formula & space group & system & experiment & method & remark & result \\
\hline
monoclinic Ac2Cu2O5 & C2/m & (001) surface plane, film thickness 9.8 Å & - & DFT-HSE06 & - & calculated band gap 0.0 eV \\
trigonal In3Al2GaSb6 & P31m & - & - & MACE-MPA-0 (machine-learned potential) & - & shear modulus (Hill average) 20.94 GPa; Young's modulus (Hill average) 54.30 GPa; highest zone-centre vibration of the computed cell 283.6 cm⁻¹; energy of mixing from InGaSb2 and InAlSb2 in the P3m1 structure -1.926 meV/atom; Poisson's ratio (Hill average) 0.296; Vickers hardness (empirical estimate) 3.162 GPa \\
orthorhombic NiAsS (nickel arsenic sulfide) & Pca21 & - & - & DFT-HSE06 & - & density of states within about 0.4 eV of the Fermi level 0.425 states/eV per atom \\
stannite-type Cu2CdGeTe4 & - & Mn_Cd defect, 1 out of 5 & - & DFT-HSE06 & - & lattice constant a 6.191 Å; lattice constant c 12.02 Å; mean distance from the doped site to its 4 nearest neighbours 2.781 Å; change in volume per atom -0.345 % \\
trigonal ordered ZrS1.75Se0.25 & P3m1 & Ta_Zr defect (site 2 of 4), 1 out of 12 & - & DFT (LDA) & doubtful & net spin moment of the cell 0.000 μB; largest spin moment on one atom 0.000 μB \\
rhombohedral ordered InP0.75As0.25 & R3m & (11-20) surface plane, film thickness 10.5 Å & - & HSE12 & - & ionization energy 5.6 eV \\
B27-titanium monoboride & - & (110) surface plane, film thickness 8.1 Å & - & r²SCAN+rVV10 & - & density of states within about 0.2 eV of the Fermi level 0.539 states/eV per atom \\
rhombohedral Sr3Rh2Cu & R-3c & neutral V_Sr defect, supercell of 24 atoms & - & DFT-HSE06 & - & density of states within about 0.4 eV of the Fermi level 0.334 states/eV per atom \\
orthorhombic Sn4OF6 & P212121 & (010) surface plane, film thickness 10.7 Å & - & DFT-PBEsol & - & ionization energy 5.6 eV \\
monoclinic ordered RhAsTe0.5Se0.5 & P21 & - & - & DFT-PBEsol & - & longitudinal speed of sound in a polycrystal 5.479 km/s; transverse speed of sound in a polycrystal 3.135 km/s; elastic Debye temperature 392.8 K \\
tetragonal TiPd5Cu2 & I4/mmm & - & - & DFT-HSE06 & doubtful: it includes the strain energy of another functional's geometry & formation energy -0.5 eV per atom \\
rhombohedral Cs2RbK2CuSb2 & R-3m & neutral V_Cu defect, 32-atom supercell, referenced to the pure elements & - & vdW-DF2 & doubtful: it includes the strain energy of another functional's geometry & formation energy 0.7 eV \\
rhombohedral KScSe2 & R3m & (11-20) surface plane, film thickness 13.8 Å & - & optB88-vdW & doubtful: it includes the strain energy of another functional's geometry & surface energy 0.6 J/m² \\
monoclinic Sc2Ni2Si & C2/c & (010) surface plane, film thickness 7.5 Å & - & AM05 & - & calculated band gap 0.0 eV \\
monoclinic NaFeGe2O6 & C2/c & - & ordered moment 4.09 μB (for Fe, at 2.5 K, by neutron diffraction) & r²SCAN+rVV10 & not the ground state & largest spin moment on one atom 4.045 μB \\
MoRu2Ni & Imm2 & (100) surface, 5.4 Å film & - & DFT-r2SCAN & - & calculated band gap 0.0 eV \\
In2B2As3Sb & P1 & - & - & OFR2 & - & density of states within about 0.4 eV of the Fermi level 0.163 states/eV per atom \\
tetragonal CaZrIr4Si4 & P4/mmm & Pt_Ir defect, 1 out of 12 & - & r²SCAN+SOC & doubtful: it includes the strain energy of another functional's geometry & substitution energy 0.2 eV \\
InSiTe3 & - & two-dimensional structure & - & DFT-PBEsol & - & ionization energy 5.2 eV \\
cubic Rb3MoSe4 & I-43m & - & - & DFT-r2SCAN & - & lattice constant a 8.291 Å; density 3.894 g/cm³; mean distance to the nearest neighbour 2.755 Å; mean distance from Rb to its 4 nearest neighbours 3.385 Å \\
trigonal LaNiO6I & P312 & (11-20) surface plane, film thickness 10.4 Å & - & PBEsol+DMFT & - & largest lasting moment of a d shell in the paramagnet 1.111 μB; largest instantaneous moment of a d shell 1.435 μB \\
tetragonal ordered Zr0.25Ti0.75N & I4/mmm & (100) surface plane, film thickness 10.8 Å & - & DFT-PBEsol & - & work function 2.7 eV \\
TaNb3O8F4 & Pmm2 & - & - & DFT-HSE06 & - & density 4.576 g/cm³; mean distance to the nearest neighbour 1.931 Å; lattice constant a 5.611 Å; lattice constant b 7.620 Å; lattice constant c 5.633 Å; mean distance from Ta to its 6 nearest neighbours 1.960 Å \\
hexagonal AgAlO2 (silver aluminate) & P63/mmc & P_O defect, 1 out of 16 & - & DFT-HSE06 & doubtful: it includes the strain energy of another functional's geometry & substitution energy 6.3 eV \\
MgTe & R-3m & - & MgTe (P63mc): volume 33.00 Å³/atom (diffraction) & HSE06+D3 & - & volume 33 Å³ per atom \\
rhombohedral ScIn2CrO6 & R3 & - & - & PBE0 & - & calculated widest gap near the Fermi level 4.270 eV; calculated gap between filled and empty levels 4.270 eV; largest spin moment on one atom 2.628 μB \\
tetragonal Y2HfN3 & I4/mmm & Bi_Y defect, 1 out of 10 & - & DFT-r2SCAN & - & lattice constant a 3.378 Å; lattice constant c 14.33 Å; mean distance from the doped site to its 6 nearest neighbours 2.476 Å; change in volume per atom 1.112 % \\
monoclinic PbCdSe2 & C2/m & In_Pb defect (site 1 of 2), 1 out of 12 & - & MACE-MPA-0 (machine-learned potential) & - & substitution energy 0.0 eV \\
ZnS & P3m1 & Se substituting for Zn (site 1 of 8), 1 in 24 & - & DFT (LDA) & doubtful: it includes the strain energy of another functional's geometry & substitution energy 3.6 eV \\
rhombohedral Nb2WMo4 & R3m & - & - & DFT-HSE06 & - & density of states within about 0.4 eV of the Fermi level 0.396 states/eV per atom \\
tetragonal TaWGe2Si2 & P4/mmm & neutral Si_Ge defect, 24-atom supercell, referenced to the pure elements & - & r²SCAN+SOC & doubtful: it includes the strain energy of another functional's geometry & formation energy -0.5 eV \\
monoclinic HfPd2Au6 & C2/m & (100) surface plane, film thickness 11.7 Å & - & MACE-MPA-0 (machine-learned potential) & - & surface energy 0.8 J/m² \\